Calculated properties

We ran r²SCAN on bixbyite diindium trioxide and found that its calculated band gap E_g is 1.65 eV. As measured, it has a band gap of 2.95 eV (ceramic, diffuse reflectance).
We ran r2SCAN+rVV10 on monoclinic In₁₁AuSi₁₂Se₃₆ [C2] and found that its calculated band gap E_g is 0.49 eV.
When triclinic La₂BaO₄ [P1] is calculated with DD-RSH-CAM with r2SCAN's spin-orbit coupling, the calculated band gap E_g is 5.88 eV.
We ran HSE on orthorhombic ZnK₂Se₂ [Ibam] and found that its calculated band gap E_g is 3.30 eV. When ZnK2Se2 (Ibam) is measured, the band gap is 3.4 eV (powder, diffuse reflectance).